[rigid-ion Morse (force field)] SrCa2O3 [P-3m1], at 3 GPa: volume = 14.3 Å³ per atom
[PBEsol] Ru3Co2Al5 [P4/mmm]: volume = 12.5 Å³ per atom
[HISS+SOC] CoAuP [P4/nmm]: volume = 13.6 Å³ per atom
[HSE06] CaAgZn2 [R3m]: volume = 22.3 Å³ per atom
[SevenNet-l3i5 (machine-learned potential)] GaSnIO6 [P312]: volume = 13.7 Å³ per atom
[r2SCAN] Sc3Y2Al2N7 [R-3m]: volume = 11.4 Å³ per atom
[LDA] ordered WGe0.5Si1.5 [P4/mmm]: volume = 13.5 Å³ per atom
[vdW-DF-C09] CaLaCuGa [F-43m]: volume = 23.4 Å³ per atom
[HSE06] NbAs [P4/nmm]: volume = 17.0 Å³ per atom [experiment: NbAs (I41md): volume = 17.39 Å³/atom (diffraction)]
[rVV10] PbSO [P21212]: volume = 22.0 Å³ per atom
[r2SCAN] Mg3NiSc4 [Im-3m]: volume = 20.9 Å³ per atom
[MS0] SrScAgS3 [Cmcm]: volume = 21.6 Å³ per atom
[LAK] AgCaCoH6 [F-43m]: volume = 9.2 Å³ per atom
[revTPSS] InGa2Sb3 [I-4m2], under 2 GPa pressure: volume = 29.6 Å³ per atom
[HSE06+D3(BJ)] V4Se4BrCl3 [Cm]: volume = 20.7 Å³ per atom
[PBEsol] MoPd3 [R-3m]: volume = 14.7 Å³ per atom
[PET-OMat-S (machine-learned potential)] RbH2SI [Pmma]: volume = 34.8 Å³ per atom
[PBEsol] MgLu3O [Pm-3m]: volume = 20.1 Å³ per atom
[PBEsol] Cs3AuI2 [I4/mmm]: volume = 52.5 Å³ per atom
[rev-vdW-DF2] AlB2N3 [Cm]: volume = 8.7 Å³ per atom
[AM05] Sr3Ag2Mg2P4 [P-3m1]: volume = 22.9 Å³ per atom
[HSE06] LuInAl2O6 [P-3m1]: volume = 11.1 Å³ per atom
[PBEsol] NaNbO3 [R3m]: volume = 12.4 Å³ per atom [experiment: NaNbO3 (Pbcm): volume = 11.88 Å³/atom (diffraction)]
[PBEsol] ZrO2 [Pca21]: volume = 11.2 Å³ per atom [experiment: volume = 11.28 Å³/atom (diffraction)]
[PBEsol] PdAuCu [I4mm]: volume = 14.3 Å³ per atom
[PBEsol+U] CaAg3Ga [I4mm]: volume = 20.3 Å³ per atom
[r2SCAN+D3(BJ)-ATM] K2CaSnS4 [P2/m]: volume = 24.8 Å³ per atom
[PBEsol] wurtzite InAs: volume = 28.2 Å³ per atom [experiment: InAs (F-43m): volume = 27.79 Å³/atom (diffraction)]
[HSE06] FePd [I41/amd], +1% (001) biaxial strain: volume = 14.2 Å³ per atom
[PBEsol] A15 V3Au: volume = 13.9 Å³ per atom [experiment: V3Au (Pm-3m): volume = 15.57 Å³/atom (diffraction)]
[GFN1-xTB (tight binding)] NiAs-type AlAs [P63/mmc], +1% [0001] uniaxial strain (remark: doubtful: it relaxed to a cell whose proportions differ from the given one's by over 8%): volume = 16.8 Å³ per atom [experiment: unstrained AlAs (F-43m): volume = 22.67 Å³/atom (diffraction)]
[r2SCAN+SOC] ordered AgIn2.5Al0.5 [I4/mmm]: volume = 22.2 Å³ per atom